DFT-PBEsol predicts that intermetallic Ba2IrCuIn4 [Amm2] has a V/N of 25.6 Å³/atom. MACE-MPA-0 (machine-learned potential) gives Hf6Ga2Ge (hafnium gallium germanide) [P4/mmm] (remark: without LO-TO splitting) a highest-frequency Γ mode without LO–TO splitting of 349 1/cm. MACE-MPA-0 (machine-learned potential) gives Al1 Ga1 Mg1 S3 Se1 [Cm] a polycrystalline transverse sound velocity of 2.660 km/s and a Debye temperature from elastic constants of 307.4 K. DFT-PBEsol gives Ba2ScBiO6 (barium scandium bismuth oxide) [Fm-3m] a calculated band gap Eg of 1.87 eV. DFT-PBEsol gives intermetallic LuHfNi2Ga4 [Amm2] a calculated density of 10.18 g cm⁻³, an average nearest-neighbour interatomic distance of 2.494 angstrom, a unit-cell edge length a of 6.344 angstrom, a b lattice parameter of 4.050 angstrom, a length of lattice vector c of 9.520 angstrom and an average Hf-site bond length (13 nearest neighbors) of 2.945 angstrom. DFT-r2SCAN predicts that Ti2Si5C7 [R3m] (-2.25% biaxial strain in the (0001) plane) has a V/N of 10.7 Å³/atom. HISS+SOC predicts that intermetallic LiZrNiIn [P4/nmm] has a density of states within about 0.4 eV of the Fermi energy of 0.322 states/eV per atom. DFT-HSE06 predicts that Mg4 Se5 Sn4 Te3 [Cmm2] has a calculated lowest direct band-gap energy E_dir of 1.358 eV. EV93 gives intermetallic LiTaRhTl [F-43m] an effective mass of electrons of 3.03 m_0. DFT-PBEsol predicts that intermetallic VRh [Cmmm] (ε_[010] = -1.5%, uniaxial) has a V/N of 13.1 Å³/atom. Experimentally, unstrained VRh (P4/mmm) has a volume of 13.58 Å³/atom (diffraction). GW (G0W0@PBE) predicts that Mo2 S1 Se3 [P3m1] (-1.5% (0001) biaxial strain) has a calculated lowest direct band-gap energy E_dir of 1.639 eV. N12-SX predicts that Li3NiO2 (lithium nickel oxide) [P4_2/mnm] has a maximum local spin moment of 0.892 μB.